As measured, MgO (Fm-3m) has a mean surface energy of 1.04 J/m² (powder, smoke particles, heat of solution).
Q: What does SevenNet-l3i5 (machine-learned potential) give for the (110) surface of MgO (Fm-3m) (6.0 Å film)?
A: The surface energy σ is 2.0 J/m^2.

Q: What does GGA-PBEsol give for the SnO₂(0001) surface (P3₂21, #154) (6.3-Å-thick slab)?
A: The surface energy σ is 0.9 J/m^2.

Q: What does GGA-PBE give for substitutional lead on the gallium site (Pb_Ga) in zinc-blende GaSb (site fraction 1/16)?
A: The lattice parameter a is 6.269 Å, the average bond length at the dopant site (4 nearest neighbors) is 2.929 Å and the relative variation of the volume per atom is 2.528 %.

Task: estimate the RPBE result for Ca2CuO2Br2 (I4/mmm).
Answer: density of states within about 0.2 eV of the Fermi energy 0.127 states/eV per atom

Measurements on Zr2Ni (I4/mcm) find a = 6.509, c = 5.259 Å (303 K, powder XRD).
Q: What does GGA-PBE give for C16 Zr₂Ni?
A: The lattice parameter a is 6.500 Å and the length of lattice vector c is 5.241 Å.

Measurements on SnSe2 (P-3m1) find an electron affinity of 5.18 eV (n-type).
Q: What does r²SCAN give for a 2D sheet of 1T-SnSe₂ (thickness of 2 layers)?
A: The CBM depth below vacuum is 5.3 eV.

Task: estimate the MACE-MPA-0 (machine-learned potential) result for neutral interstitial tin (Snᵢ) in SiSn (P3m1, #156) (Si-rich case, periodic cell with 36 atoms).
Answer: defect formation energy 1.7 eV

Task: estimate the GGA-PBEsol result for beta-Zn₂V₂O₇.
Answer: calculated smallest valence-to-conduction band gap at the same k-point 2.112 eV